First-principles data

NbCr [#221], Cr_Nb[0], 32-atom supercell, Cr-rich conditions by HSE06 hybrid DFT (remark: doubtful: it includes the strain energy of another functional's geometry) => formation enthalpy 2.76 eV
Ag2In [#189], Cd_In (site 1 of 2), 1 of 9 replaced by r2SCAN meta-GGA (remark: doubtful: the k-mesh, or the interpolation on it, may be too coarse) => near-Fermi-level density of states (DOS, window half-width ≈ 0.4 eV) 0.245 states/eV per atom
TaMn4Zn [#216] by DFT (PBEsol) => unit-cell edge length a 6.622 Å
Ge3Sn5 [#121] by OFR2 (remark: doubtful: it includes the strain energy of another functional's geometry) => E_form 0.03 eV atom⁻¹
Ti2NbRu3, slab model of the (110) surface, ≈9-Å-thick layer, film plane {110} in the underlying cubic frame, outermost Ru exchanged for Al by HISS => near-Fermi-level density of states (DOS, window half-width ≈ 0.2 eV) 0.284 states/eV per atom
MgGeN2(001) slab [#14], film thickness 8.3 Å by r2SCAN meta-GGA => computed minimum direct band gap 1.324 eV; vs lab value: MgGeN2 (Pna21): band gap 4.28 eV (film, optical transmittance)
Pt2Al3 [#164], Sc_Pt, 1 of 18 replaced by r2SCAN meta-GGA => ΔE_sub 3.93 eV
YZnIn6 [#123], Sn_In (site 1 of 2), 1 of 24 replaced by DFT (PBEsol) => near-Fermi-level density of states (DOS, window half-width ≈ 0.4 eV) 0.481 states/eV per atom
SrMgTiPt2 [I-4m2], (100) surface, 4.3 Å film by r2SCAN+SOC => computed bandgap 0.00 eV
Ta2NbSi3C6 [P3m1] by DFT (PBEsol) => near-Fermi-level density of states (DOS, window half-width ≈ 0.4 eV) 0.224 states/eV per atom
Y2Zr2O7 [#12], F_O (4-fold site), 1 of 21 replaced by WC (remark: doubtful: it includes the strain energy of another functional's geometry) => ΔE_sub 1.87 eV
ScTiPd6 [#123], Co_Pd (next to 8 Pd and 4 Ti), 1 of 24 replaced by r2SCAN meta-GGA (remark: doubtful) => near-Fermi-level density of states (DOS, window half-width ≈ 0.4 eV) 0.365 states/eV per atom, total spin magnetic moment of the cell 2.251 μ_B
NaLiNb2Se4 [#164] by r2SCAN meta-GGA => E_form -1.23 eV atom⁻¹
Li7TaO6 [#146], Mn_Li (site 1 of 3), 1 of 14 replaced by MS-PBEl => total spin magnetic moment of the cell 4 μ_B, largest atomic spin magnetic moment 4.361 μ_B
CoCuAl4 [#156] by optB88-vdW => near-Fermi-level density of states (DOS, window half-width ≈ 0.4 eV) 0.487 states/eV per atom, spin polarization near the Fermi level -13.61 %, largest atomic spin magnetic moment 0.575 μ_B
Ba2Au4SiGeS4Se4 [#3] by r2SCAN meta-GGA => cell volume per atom 26.6 Å³/atom
SrPdZnGa [#160] by r2SCAN+rVV10 => near-Fermi-level density of states (DOS, window half-width ≈ 0.4 eV) 0.421 states/eV per atom
HfMnO4(010) slab [#13], film thickness 15.4 Å by HSE06 hybrid DFT (remark: not the ground state) => computed bandgap 2.61 eV
Mo2Re2S5Te3 [Pm] by HSE12s => near-Fermi-level density of states (DOS, window half-width ≈ 0.4 eV) 0.330 states/eV per atom
YSc2Pd4Zn [#166], In_Zn, 1 of 4 replaced by GAM => ΔE_sub -0.40 eV
InGaSSe [R3m], neutral In vacancy (next to 1 Ga and 3 S), 32-atom cell by r2SCAN+D3(BJ)-ATM => total spin magnetic moment of the cell 0.989 μ_B, largest atomic spin magnetic moment 0.138 μ_B
In4AlP2As3 [Cm] by r2SCAN meta-GGA => E_form -0.43 eV atom⁻¹
LiYbO2, slab model of the (001) surface, around 7 angstroms thick, outermost ytterbium swapped out for iron by r2SCAN meta-GGA (remark: 4f levels left out) => conduction band minimum below the vacuum level 4.47 eV
MgRhSi2 [#63], V_Si[0], simulation box of 32 atoms by r2SCAN+SOC => near-Fermi-level density of states (DOS, window half-width ≈ 0.4 eV) 0.273 states/eV per atom